Simulation summary

rhombohedral perovskite AlBiO3 by hybrid DFT (HSE06) -> calculated widest gap near the Fermi level 4.138 eV, calculated gap between filled and empty levels 4.138 eV
hcp Mg (P63/mmc), Pb substituting for Mg, 1 in 36 by DFT-PBEsol -> density of states within about 0.4 eV of the Fermi level 0.381 states/eV per atom
VSnS4 (Pmn21), sheet, 1 layer by r2SCAN+rVV10 (remark: doubtful) -> ionization potential 6.25 eV
orthorhombic gadolinium aluminate, As dopant on an Al site (AsAl), 1 in every 8 substituted by DFT-PBEsol -> calculated widest gap near the Fermi level 1.649 eV, calculated gap between filled and empty levels 1.625 eV [experimental value: undoped GdAlO3 (Pnma): optical gap = 7.08 eV (host exciton energy)]
PbO (P63mc), sheet, 2 layers by r2SCAN+rVV10 (remark: doubtful) -> ionization potential 4.64 eV
lithium triniobate (No. 8), Mg dopant on a Li site (MgLi), 1 in every 4 substituted by DFT (r2SCAN) -> substitution energy -1.10 eV
ordered BaAu3Si0.5Ge0.5 (No. 99) by DFT (r2SCAN) -> energy of formation -0.61 eV per atom
ordered Sn0.2Ge0.8S0.4Te0.6 (No. 160), (11-20) facet, t_film = 8.1 Å by DFT-PBEsol -> surface energy 0.29 J/m²
tetragonal indium monotelluride, Pd dopant on an In site (PdIn) (4-fold site), 1 in every 16 substituted by PBEsol+DMFT -> largest lasting moment of a d shell in the paramagnet 0.062 μB, largest instantaneous moment of a d shell 0.499 μB
V6Cr4MoIn (Immm) by r2SCAN+rVV10 -> density of states within about 0.4 eV of the Fermi level 0.828 states/eV per atom, energy of mixing from V6Cr5In and V6Mo5In in the Immm structure 15.42 meV/atom
chromium aluminum carbide (No. 166), (11-20) facet, t_film = 8.4 Å by DFT (r2SCAN) -> density of states within about 0.2 eV of the Fermi level 0.430 states/eV per atom, spin polarisation near the Fermi level 41.73 %, largest spin moment on one atom 2.721 μB
Sn4Si3Ge5 (No. 8) by DFT-PBEsol -> density of states within about 0.4 eV of the Fermi level 0.132 states/eV per atom, shear modulus (Hill average) 36.49 GPa, Young's modulus (Hill average) 91.31 GPa, Poisson's ratio (Hill average) 0.251, Vickers hardness (empirical estimate) 5.510 GPa